Computed values

AgUOsO$_{6}$ (P2$_{1}$) by r2SCAN -> theoretical E$_{g}$ (direct) 0.43 eV
Cs$_{2}$Hg$_{2}$CdTe$_{4}$ (Ibam) by r2SCAN+rVV10 -> cell volume per atom 38 Å³ per atom
rhodium(III) oxide hydroxide (R3m) by r2SCAN+D4 -> magnetic moment per atom 0.0 μB/atom
Tl$_{2}$CdF$_{4}$ (I4/mmm) by DD-RSH-CAM with spin-orbit coupling -> theoretical E$_{gap}$ 6.3 eV
NaRhH$_{4}$ (Cmcm) by r2SCAN -> magnetic moment per atom 0.0 μB/atom
CoNi5Pt2 (P4/mmm) by r2SCAN -> theoretical density 12.94 g cm⁻³, decomposition energy (negative if stable) 0 meV atom⁻¹, energy of cohesion 5.01 eV per atom, density of states at the Fermi level 1.00 per eV per atom
Y$_{2}$Mg$_{7}$S$_{10}$ (C2/m) by HSE06 -> cell volume per atom 20 Å³ per atom
CdSb$_{2}$O$_{6}$ (P-31m) by r2SCAN with spin-orbit coupling -> VBM spin splitting (r2SCAN) 0.000 meV, r2SCAN Rashba coefficient α$_{R}$ at the valence band maximum 0.00 eV Å, CBM spin splitting (r2SCAN) 0.000 meV, α$_{R}$ (CBM, r2SCAN) 0.00 eV Å, valence-band-edge valley splitting calculated with r²SCAN 0.000 meV
Ni$_{2}$Al$_{2}$Si (P3m1) by linear response in LDA -> maximum Stoner product Iχ_0 0.37
CuBe$_{3}$S$_{4}$ (I-42m) by a learned potential, on a structure that the potential relaxed and DFT didn't -> volume of the MLFF-optimized structure without DFT optimization 15.02 Å³ per atom, E$_{f}$ (MLIP energy and geometry, not DFT-relaxed) -0.946 eV per atom, machine-learned force field energy above the hull of competing phases (MLFF-optimised geometry, not optimised by DFT) 105 meV atom⁻¹
TmPdPb (P-62m) by PBE -> theoretical density 11.86 g cm⁻³, decomposition energy (negative if stable) 6 meV atom⁻¹, density of states at the Fermi level 0.34 per eV per atom
VTcCl$_{6}$ (P312) by r2SCAN+U fit to orders -> θ$_{CW}$ (fit to energies of magnetic configurations) -323 K, T_N^MF (total-energy mapping) 257 K
LaRu$_{3}$Si$_{2}$ (Cccm) by r2SCAN -> cell volume per atom 17 Å³ per atom; vs experimental value: LaRu3Si2 (P63/m): volume = 16.55 Å³/atom (diffraction)
Li$_{2}$CrO$_{3}$ (P6$_{1}$22) by r2SCAN+U -> theoretical E$_{g}$ (direct) 2.05 eV
ZrB3 (R-3m) by r2SCAN -> magnetic moment per atom 0.0 μB/atom
PbBiCuFe$_{2}$S$_{6}$ (Cm) by r2SCAN linear response -> linear-response magnon bandwidth W 151 meV, paramagnetic Curie temperature θ$_{p}$ from linear-response theory -1051 K, spin-wave velocity v$_{sw}$ from linear-response theory 63.0 km/s
CoNbI6 (R3) by HSE06 -> Heyd–Scuseria–Ernzerhof (HSE06) energy gap E$_{g}$ 1.15 eV
KBaTe$_{4}$ (P4/nbm) by r2SCAN -> theoretical density 4.82 g cm⁻³, decomposition energy (negative if stable) 35 meV atom⁻¹, energy of cohesion 3.04 eV per atom, density of states at the Fermi level 0.24 per eV per atom
KTlTe2 (I-4) by PBEsol -> magnetic moment per atom 0.0 μB/atom
RbLiZrF6 (Cmcm) by r2SCAN -> theoretical density 3.55 g cm⁻³, decomposition energy (negative if stable) 69 meV atom⁻¹, energy of cohesion 5.10 eV per atom
arsenic oxide trifluoride (Imm2) by r2SCAN+D4 -> theoretical density 3.37 g cm⁻³, decomposition energy (negative if stable) 240 meV atom⁻¹
Li5InO4 (Fmmm) by r2SCAN -> cell volume per atom 10 Å³ per atom
CsCrBrCl2 (I4/mcm) by r2SCAN+U+rVV10 -> enthalpy of formation -1.7 eV per atom
Cu$_{2}$BeO$_{3}$ (I-4m2) by r2SCAN -> theoretical density 5.46 g cm⁻³, decomposition energy (negative if stable) 27 meV atom⁻¹, energy of cohesion 4.82 eV per atom